First-principles data

TiCu2Al [P4/mmm], P4/mmm order with 33% unlike pairs by DFT (PBEsol) → magnetization M 0.17 μ_B/atom
AgTi [#227] by PBEsol+SOC → magnetization M 0.67 μ_B/atom
S8SnW2 [#164] by HSE06+D3(BJ) → D(E) averaged from about 0.4 eV below to about 0.4 eV above EF 0.323 states/eV per atom
Ga4PAs3 [Amm2] by GW (G0W0@PBE) → calculated band gap 1.53 eV; vs expt.: Ga4PAs3 (alloy, F-43m): band gap 1.72 eV (film, photoluminescence)
Cu2S2Sr [#139] by optB88-vdW → V/N 18.2 Å^3/atom
AuFSeSr [#129] by DFT (PBEsol) → Hill-averaged shear modulus GH 27.26 GPa, polycrystalline Young's modulus (Hill) 72.02 GPa, elastic modulus C11 117.3 GPa, elastic modulus C12 45.00 GPa, elastic modulus C13 54.20 GPa
HfS2Te2W [#164] by DFT-LDA → D(E) averaged from about 0.4 eV below to about 0.4 eV above EF 0.470 states/eV per atom
Al2CuIr [#67] by PET-OMat-S (machine-learned potential) → V/N 13.6 Å^3/atom